Q: What does optB88-vdW give for chromium monocarbide (Fm3̄m) (+1.6% biaxial strain in (110), no Poisson relaxation)?
A: The magnetic moment is 0.8 μB per atom.

Task: estimate the HSE06 result for BeHg2Te3 (P3m1).
Answer: calculated smallest direct gap 0.690 eV

Task: estimate the PBEsol result for Na5BrI4 (I4/mmm).
Answer: formation energy -1.5 eV per atom

Q: What does GFN1-xTB (tight binding) give for B₄P₂AsSb (R3m) (external pressure of 12 GPa)?
A: The calculated band gap is 0.8 eV.

Task: estimate the GLLB-SC result for defect chalcopyrite CdIn2Te4 (I-4) (at 1 GPa).
Answer: calculated band gap 1.7 eV
Experiment gives CdIn2Te4 (I-4) at ambient pressure a band gap of 1.2 eV (295 K, photocurrent spectroscopy).

Q: What does HSE06 give for Ti₃Cu₄ (I4/mmm) (biaxially strained by +2% in the (001) plane)?
A: The magnetic moment is 0.1 μB per atom.

Task: estimate the r2SCAN+rVV10 result for Rb2NiO2 (I4/mmm).
Answer: largest spin moment on one atom 1.317 μB

Q: What does LDA give for zirconium ditelluride (R3̄m) (external pressure of 4.5 GPa)?
A: The density of states within about 0.2 eV of the Fermi level is 0.399 states/eV per atom and the mean Fermi velocity is 6.269 10⁵ m/s.

Task: estimate the evGW@r2SCAN result for CsKH₂S₂ (Pm) (biaxially strained by -2% in the (100) plane).
Answer: calculated smallest direct gap 6.426 eV

Q: What does WC give for YSc3O8 (Cm)?
A: The calculated band gap is 3.4 eV.

Task: estimate the evGW@r2SCAN result for CsRb5Au2Br4 (C2/m) (-0.5% biaxial strain in the (001) plane).
Answer: calculated band gap 6.0 eV

Task: estimate the r²SCAN result for In₃AlSbP₃ (Pmm2).
Answer: volume 26 Å³ per atom

Task: estimate the HISS result for orthorhombic ruthenium diboride (biaxially strained by -0.5% in the (100) plane).
Answer: volume 9 Å³ per atom
As measured, unstrained RuB2 (Pmmn) has a volume of 8.97 Å³/atom (diffraction).

Q: What does PBEsol give for rhombohedral praseodymium aluminate?
A: The magnetic moment is 0.4 μB per atom.

Task: estimate the PBEsol+DMFT result for Fe₆Co₃Si₂Ge (C2/m).
Answer: largest lasting moment of a d shell in the paramagnet 1.759 μB and largest instantaneous moment of a d shell 2.297 μB

Q: What does r²SCAN give for RhPdCuAl (F-43m) (+3% biaxial strain in the (111) plane)?
A: The lattice constant a is 6.040 Å, the density is 9.054 g/cm³, the mean distance to the nearest neighbour is 2.524 Å, the shortest distance from Cu to its first shell of neighbours is 2.543 Å, the longest distance from Cu to its first shell of neighbours is 2.639 Å and the strain normal to the (111) plane is -1.861 %.

Q: What does r2SCAN+rVV10 give for Ti₂CdN (Cmcm)?
A: The volume is 14 Å³ per atom.

Task: estimate the r2SCAN+rVV10 result for InPt₂Si₂ (C2/m).
Answer: density of states within about 0.2 eV of the Fermi level 0.232 states/eV per atom

Task: estimate the PBEsol result for Lu2S (P4/nmm).
Answer: bulk modulus 77 GPa

Q: What does TASK give for HfTi₂GeC₄ (P3m1)?
A: The electron effective mass is 0.54 electron masses.

Q: What does PBEsol give for Ba₂Ir₂CuRhB₄ (C222)?
A: The formation energy is -0.3 eV per atom.

Q: What does WC give for In₃GaSb₄ (Pmm2)?
A: The formation energy is -0.1 eV per atom.

Q: What does PET-OMat-S (machine-learned potential) give for Al₆As₅Sb (P4̄m2)?
A: The volume is 25 Å³ per atom.

Q: What does PBEsol give for BaCuAs (P6̄m2)?
A: The formation energy is -0.8 eV per atom.